Computed values

According to PBE, InAlO$_{3}$ in R32 has a theoretical bandgap of 2.3 eV.

At the PBE level, a pyrite-type PdSe$_{2}$(110) slab (film thickness 4.4 Å) shows an electronic density of states near the Fermi level (within about 0.2 eV) of 0.612 states/eV per atom.

According to PBEsol, a LaCuOSe(100) slab in P4/nmm (film thickness 8.0 Å) has a surface energy σ of 0.8 J m-2.

At the PBE level, the (001) surface of Fe2GeSi in P21 (9.2 Å film) shows a surface energy σ of 1.8 J m-2.

At the HSE06 level, an orthorhombic FeS$_{2}$(010) slab (film thickness 8.1 Å) (remark: doubtful) shows a theoretical bandgap of 1.4 eV.

According to PBEsol, a PbFCl-type BaFI(100) slab (film thickness 11.5 Å) has a surface energy σ of 0.4 J m-2.

According to HSE03, a freestanding sheet of Sb$_{2}$SeTe$_{2}$ in R3m (2 ML) has a theoretical direct band gap of 0.498 eV. As measured, bulk Sb2SeTe2 (alloy, R-3m) has a band gap of 0.38 eV (4.2 K, infrared transmission).

According to LDA, Al8Cu2PtRu in C222, no. 21 has an electronic density of states near the Fermi level (within about 0.4 eV) of 0.427 states/eV per atom.

According to PBEsol, Sr$_{3}$CaZn$_{2}$N$_{4}$ in Amm2 has an average bond length from Sr to its 5 closest atoms of 2.640 Å.

According to RPBE, a L12 AgPt$_{3}$(111) slab in Pm$\bar{3}$m (film thickness 6.8 Å) has an electronic density of states near the Fermi level (within about 0.2 eV) of 1.119 states/eV per atom.

At the WC level, a (110) film of VPtSi (about 8 Å thick (on the ordered crystal's own axes)) shows an electronic density of states near the Fermi level (within about 0.2 eV) of 0.852 states/eV per atom, a near-E$_{F}$ spin polarization of 24.98 % and a highest spin moment of any atom of 1.478 μ_B.

According to PBE0@PBE, a zinc-blende SiGe(110) slab in F$\bar{4}$3m (film thickness: 15.7 Å, termination: H) has a theoretical direct band gap of 2.075 eV.